Calculated properties

* Zn3S2Te (space group I-4m2), -4.5% biaxial strain in the (001) plane: DFT (PBE) total energy per atom referenced to zero strain 25.19 meV/atom, mean in-plane stress (negative in compression) -4.083 GPa
* YScAl2N4 (space group No. 25), biaxially strained by -1.5% in the (100) plane: PBE0 computed bandgap energy 2.61 eV
* alpha-lithium aluminum oxide, -0.5% uniaxial deformation along [0001]: HSE06@PBE computed lowest direct bandgap 8.464 eV
* NbCo2Pt (space group No. 123): r²SCAN+rVV10 average volume per atom 13.2 A^3/atom
* Ir2Ni2SiGe3 (space group No. 6), under 4 GPa: DFT (PBEsol) (remark: doubtful: the k-mesh, or the interpolation on it, may be too coarse) DOS within ~0.2 eV of EF 0.323 states/eV per atom
* Mg2Co3Cu3C2 (space group No. 115), at the lattice parameters of Mg2Co3Pt3C2: DFT (r2SCAN) magnetic moment 0.48 μ_B/atom
* Mn2AgZn (space group No. 123): LDA (VWN) (remark: not the ground state) DOS within ~0.2 eV of EF 0.942 states/eV per atom, average Fermi velocity 3.232 10⁵ m/s, spin polarisation near the Fermi level -68.34 %, maximum local spin moment 3.331 Bohr magnetons
* MoSe2, sheet, +2.4% uniaxial strain in its plane, at right angles to a shortest lattice vector, other dimensions held: DFT (PBEsol) total energy per atom referenced to zero strain 5.867 meV/atom, uniaxial stress (tension positive) 2.633 N/m
* Ge3Si (space group R3m), -1% biaxial strain in the (10-10) plane: DFT (PBE) (remark: doubtful: the gap is so narrow that the bands may be inverted) direction-averaged hole mass mh (harmonic mean) 0.060 m₀
* ordered Ge0.375Si0.625 (space group No. 8), +3% uniaxial deformation along [100]: Tersoff (force field) total energy per atom referenced to zero strain 9.241 meV/atom, applied uniaxial stress (σ > 0 for tension) 4.670 GPa
* In3GaSe2S2 (space group No. 156), (0001)-plane biaxial strain: +3%, cell clamped out of plane: PBE0@PBE computed bandgap energy 0.94 eV
* tetrataenite (NiFe), under 10 GPa: PW91 average volume per atom 10.8 A^3/atom [expt.: NiFe (P4/mmm) at ambient pressure: volume = 11.49 Å³/atom (diffraction)]
* Li2CuNbO4 (space group No. 187): DFT (PBEsol) average volume per atom 11.4 A^3/atom
* Nb3Co3GeSi2 (space group No. 189): DFT (PBE) formation energy from the elements -0.54 eV per atom
* MnAuP (space group P-62m): MS2 magnetic moment 1.45 μ_B/atom
* ordered MoSe0.75Te1.25 (space group No. 6): PBE+D3(BJ) smallest first-neighbour distance of tellurium 2.690 Å, maximum first-shell bond length around tellurium 2.802 Å
* RhCo4Ag (space group No. 174), biaxially strained by +4.5% in the (10-10) plane: DFT (r2SCAN) magnetic moment 1.46 μ_B/atom
* ZrTi2Zn2Sn2 (space group No. 69): DFT (PBE) DOS within ~0.2 eV of EF 0.734 states/eV per atom
* indium monosulfide (space group No. 12): DFT-LDA computed bandgap energy 0.64 eV [expt.: InS (orthorhombic, Pnnm): band gap = 1.9 eV]
* Pb3Zr2SnO9 (space group No. 123), under 3 GPa: DFT (r2SCAN) a 4.121 Å, cell parameter along the c axis 12.29 Å, volumetric mass density 8.489 g/cc, average nearest-neighbor distance 2.214 Å, ⟨dNN⟩ (Zr site, 6-fold coordination) 2.064 Å
* half-Heusler IrMnSb (space group F-43m), -1.2% uniaxial strain along [001]: DFT (PBEsol) volumetric mass density 11.21 g/cc, average nearest-neighbor distance 2.609 Å, smallest first-neighbour distance of antimony 2.609 Å, maximum first-shell bond length around antimony 2.609 Å, average lateral strain 0.468 %
* CsRbCd2F6 (space group No. 225), uniaxially strained by +2% along [111], zero transverse strain: HSE06@PBE computed bandgap energy 5.06 eV
* InGaPAs (space group No. 25): PET-OMat-S (machine-learned potential) (remark: without LO-TO splitting) highest optical phonon frequency at Γ 306 1/cm
* CuPt-ordered In0.5Ga0.5P (space group No. 160): DFT (PBEsol) minimum optical phonon frequency ω_min at the Γ point (imaginary modes negative) 62.57 1/cm
* ordered ZrS0.5Se1.5 (space group No. 156), at the lattice parameters of Sn2SSe3: PBE+D3(BJ) stiffness matrix element C33 38.93 GPa, stiffness matrix element C44 12.69 GPa
* LaCd2 (space group No. 191): DFT (PBEsol) DOS within ~0.2 eV of EF 0.670 states/eV per atom, average Fermi velocity 5.080 10⁵ m/s
* α-cesium lead triiodide: PET-OMAD-S+D3(BJ) (machine-learned potential) average volume per atom 46.4 A^3/atom [expt.: CsPbI3 (Pnma): volume = 47.46 Å³/atom (295 K, diffraction)]
* IrCo5 (space group No. 38): DFT-LDA magnetic moment 1.38 μ_B/atom
* ordered Hf0.5Zr0.5N (space group No. 12), -1.2% uniaxial deformation along [010]: DFT (PBE) DOS within ~0.2 eV of EF 0.312 states/eV per atom, total energy per atom referenced to zero strain 1.831 meV/atom, applied uniaxial stress (σ > 0 for tension) -4.222 GPa
* LiCuClBr (space group No. 156): hybrid DFT (HSE06) computed bandgap energy 3.20 eV
* NaSrP (space group No. 189), biaxially strained by -0.5% in the (0001) plane: DFT-LDA computed bandgap energy 1.11 eV
* MgZnHgTe3 (space group No. 44), biaxially strained by +2% in the (001) plane: PBE0@PBE computed lowest direct bandgap 2.003 eV